{"compound": "In1 N1 Sr2", "space_group": "Cmcm, orthorhombic", "method": "r2SCAN+rVV10", "density [g/cm³]": 4.92, "energy above competing phases [meV/atom]": 20, "cohesive energy [eV/atom]": 3.52, "states at Fermi level [per eV per atom]": 0.37}
{"compound": "cristobalite-type BAsO4", "space_group": "I-4", "method": "HSE06 hybrid DFT", "calculated band gap [eV]": 6.83}
{"compound": "As1 Te3", "space_group": "C2, monoclinic", "system": "no spin", "method": "r2SCAN+rVV10", "formation energy [eV/atom]": 0.04}
{"compound": "20 µm of 4H-BP, doped to 7e15 cm⁻³", "method": "Band-to-band tunnelling model with HSE06 gap and PBE momentum matrix elements", "remark": "an upper limit", "log10 of the tunnelling current at breakdown [A/cm²]": -20}
{"compound": "CsVTeO5", "space_group": "P21/c", "method": "r2SCAN meta-GGA", "electron self-trapping energy [eV]": 1.14, "depth of the self-trapped electron's level [eV]": 2.41, "depth of the level of an electron self-trapped on V [eV]": 2.41}
{"compound": "Dy1 Ga6 Zr1", "space_group": "Fm-3m, cubic", "method": "r2SCAN meta-GGA", "remark": "4f moments left out", "magnetic moment [μB/atom]": 0.00}
{"compound": "Hf4 Hg1 Ru1", "space_group": "P4/mmm, tetragonal", "method": "r2SCAN+rVV10", "calculated band gap [eV]": 0.00}
{"compound": "Rh3 Te2", "space_group": "Cmcm, orthorhombic", "method": "r2SCAN meta-GGA", "calculated band gap [eV]": 0.00}
{"compound": "Si: silicon with 2 Pd and 1 H added, in charge state +1, structure 5cdf53", "method": "PBEsol", "energy from the start [eV]": -0.42}
{"compound": "TiN: the TiN(001) surface with 2 Cl and 1 H added, and 1 Ti removed, structure 6aa51a", "method": "PBEsol", "energy from the start [eV]": -1.40}
{"compound": "Dy1 Ni4 Sc1", "space_group": "F-43m, cubic", "method": "r2SCAN meta-GGA", "volume [Å³/atom]": 14.1}
{"compound": "Ca2CuSi", "space_group": "Amm2", "method": "r2SCAN meta-GGA", "volume [Å³/atom]": 24.1}
{"compound": "ZnGa8As9", "space_group": "I-4m2", "system": "(332) surface", "method": "r2SCAN meta-GGA", "surface energy [J/m2]": 0.73}
{"compound": "LaCuSi", "space_group": "P63/mmc", "method": "DFT (PBEsol)", "density [g/cm³]": 6.16, "states at Fermi level [per eV per atom]": 0.38}
{"compound": "SiO2: α-quartz with 1 C, 1 Na and 1 O added, in charge state +1, structure 7fecce", "method": "PBEsol", "energy from the start [eV]": -0.36}
{"compound": "UMg2Pt2", "space_group": "I4/mmm", "method": "r2SCAN meta-GGA", "remark": "the magnetic order is undecided", "magnetic moment [μB/atom]": 0.52}
{"compound": "Al2 Si2 U1", "space_group": "P-3m1, trigonal", "method": "r2SCAN meta-GGA", "energy above competing phases [meV/atom]": 36, "states at Fermi level [per eV per atom]": 0.52}
{"compound": "LaTeBr", "space_group": "Pnma", "method": "HSE06 hybrid DFT", "calculated band gap [eV]": 1.37}
{"compound": "ZnSb2O4", "space_group": "P42/mbc", "method": "r2SCAN meta-GGA", "magnetic moment [μB/atom]": 0.00}
{"compound": "Be2 Mg1 N2", "space_group": "P-3m1, trigonal", "experiment": "volume 7.70 Å³/atom (diffraction)", "method": "HSE06+D3", "volume [Å³/atom]": 7.2}
{"compound": "r-boron nitride", "space_group": "R3m, rhombohedral", "experiment": "density 2.29 g/cm³ (r-BN)", "method": "r2SCAN+D4", "density [g/cm³]": 2.32, "energy above competing phases [meV/atom]": -1248}
{"compound": "Cu2 P2 Th1", "space_group": "P-3m1, trigonal", "method": "HSE06 hybrid DFT", "calculated least direct gap [eV]": 0.96}
{"compound": "iridium (111) with an overlayer of platinum (strain +1%, temperature 150 °C, pressure 10000 Pa)", "method": "PBE", "remark": "counted from water less hydrogen", "energy of adsorbed O [eV]": 1.74}
{"compound": "Zn ZIF with Cl at position 2 and H at 4 and 5", "method": "r2SCAN-D4", "density [g/cm³]": 1.10}